Crystal, Space group, Case, Method, Result, experiment
hcp Mg, -, at 4 GPa, GGA-PBE, "density of states within about 0.2 eV of the Fermi level 0.386 states/eV per atom; mean Fermi velocity 9.783 10⁵ m/s; Drude plasma energy (mean over directions) 7.655 eV; Drude plasma energy (in the basal plane) 7.505 eV; Drude plasma energy (along c) 7.946 eV; resistivity times mean free path, ρλ (mean over directions) 9.576 10⁻¹⁶ Ω m²", -
AgI, Fm-3m, -, r²SCAN, volume 28.7 Å³/atom, AgI (P6mm): volume = 34.45 Å³/atom (diffraction)
AlB2-type NbB2, P6/mmm, -, r²SCAN, resistivity at 300 K 9.8 μΩ cm, "resistivity = 12 μΩ cm (298 K, probably sintered sample)"
NiHfGe, F-43m, -, GGA-PBEsol, lowest optical phonon at the zone centre (negative if imaginary) 200.1 cm⁻¹; birefringence (extraordinary less ordinary index) 0.000, -